DFT results

According to MACE-MPA-0 (machine-learned potential), Ba2ZrTiS6 (space group Fm-3m) has a G_VRH of 33.35 GPa, a polycrystalline Young's modulus (Hill) of 85.07 GPa, an elastic modulus C11 of 116.9 GPa, an elastic modulus C12 of 36.29 GPa, an elastic modulus C44 of 29.39 GPa and a Poisson's ratio (Voigt–Reuss–Hill average) of 0.276.
At the DFT (PBEsol) level, WYBaKO6 (space group F-43m) (remark: doubtful) shows a harmonic average of the effective mass of holes over crystal directions of 1.617 mₑ.
According to MN12-SX, Cd2BeSe3 (space group P3m1) has a theoretical E_g^dir of 1.844 eV.
According to DFT-LDA, GaInSSe (space group P3m1) (+0.75% biaxial strain in the (0001) plane) has a cell volume per atom of 24.2 Å³ per atom.
According to DFT (PBEsol), Mg3Ga3Si2TaO14 (space group P321) has a lowest q = 0 optical phonon frequency ν_opt (minus sign if imaginary) of -147.5 cm^-1, a one-third of the trace of the high-frequency dielectric tensor of 3.604, a polarization-averaged long-wavelength refractive index of 1.898 and a refractive index difference n_e − n_o of 0.095.
At the r2SCAN+D3(BJ)-ATM level, Fr2PI5 (space group I4mm) shows a cell volume per atom of 48.5 Å³ per atom.
At the r2SCAN meta-GGA level, Pd (palladium) (space group Fm-3m) (+3.6% uniaxial strain along [110]) shows an electron-phonon coupling constant λ of 0.418 and an electronic mean free path ℓ at 300 K of 7.285 nm.
At the PET-MAD-S 1.6 (machine-learned potential) level, ZrWSn2Se4S4 (space group P-1) shows a formation energy of -0.75 eV atom⁻¹.
According to r2SCAN meta-GGA, Au (gold) (space group R-3m) has a speed of sound (shear waves, polycrystal) of 1.076 km/s and a Debye temperature from elastic constants of 140.1 K. In the lab, Au (Fm-3m) shows a transverse speed of sound of 1200 m/s (293 K, hard drawn). In the lab, Au (fcc, Fm-3m) shows a Debye temperature of 170 K.
According to r2SCAN+D3(BJ), TaZrS4 (space group Cm) (remark: without LO-TO splitting) has a highest Γ-point phonon frequency of 391 cm^-1.
According to DFT (PBEsol), AlSc2Mg (space group Fm-3m) (on the lattice of MgY2Al) has an electron-phonon coupling constant λ of 0.225 and an electronic mean free path ℓ at 300 K of 6.266 nm.
According to PET-OMat-S (machine-learned potential), Sc3Te2Se (space group P-3m1) (remark: without LO-TO splitting) has a highest Γ-point phonon frequency of 228 cm^-1.
According to PET-OMAD-S (machine-learned potential), Ag5Zn (space group P4/mmm) has a lowest q = 0 optical phonon frequency ν_opt (minus sign if imaginary) of 60.70 cm^-1.
At the PET-MAD-S 1.6 (machine-learned potential) level, Sr2Si3Al5 (space group P-4m2) shows a bulk modulus B of 65 GPa.
At the HSEsol+SOC level, Ga3InP3Sb (space group P3m1) (-0.8% biaxial strain in the (11-20) plane) (remark: doubtful: the gap is so narrow that the bands may be crossed or inverted) shows a theoretical E_g^dir of 0.096 eV.
At the SCAN+rVV10 level, BiCuS2 (space group R-3m) shows a cell volume per atom of 26.7 Å³ per atom. Measurements on BiCuS2 (Pnma) find a volume of 21.81 Å³/atom (diffraction).
At the r2SCAN meta-GGA level, Pd2PtFe3 (space group Cmmm) shows a lowest q = 0 optical phonon frequency ν_opt (minus sign if imaginary) of 95.49 cm^-1.
At the r2SCAN meta-GGA level, YKSe2 (space group R3m) shows a lowest q = 0 optical phonon frequency ν_opt (minus sign if imaginary) of 91.99 cm^-1, an average lattice thermal conductivity at 300 K of 4.330 W m-1 K-1, a κ_lat ⊥ c at 300 K of 5.647 W m-1 K-1, a κ_ph ∥ c at 300 K of 1.696 W m-1 K-1 and a Tr(κ_L)/3 at 300 K with zero isotopic mass variance of 4.423 W m-1 K-1.
At the DFT (PBEsol) level, AuAgPt2Zr8 (space group I4/mmm) (-1.6% biaxial strain in the (100) plane) shows a DOS within ~0.4 eV of E_F of 0.656 states/eV per atom, an E_strained − E_unstrained of 5.710 meV/atom and an average in-plane stress (σ_xx + σ_yy)/2 (tensile > 0) of -2.918 GPa.
At the optB86b-vdW level, SrCaF2 (space group R-3m) shows a DOS within ~0.2 eV of E_F of 0.239 states/eV per atom.
According to MS2, SnLaC (space group P4/nmm) has a theoretical electronic band gap of 0.00 eV.
According to PET-MAD-S 1.6 (machine-learned potential), PtPdCd2Ca (space group Cmcm) has a formation energy of -0.57 eV atom⁻¹.
At the r2SCAN meta-GGA level, Ag3NbS2Te2 (space group Cmm2) shows a static dielectric constant ε_0 of 6.3.
According to r2SCAN meta-GGA, AlIn2PSb2 (space group P3m1) (remark: without LO-TO splitting) has a highest Γ-point phonon frequency of 412 cm^-1.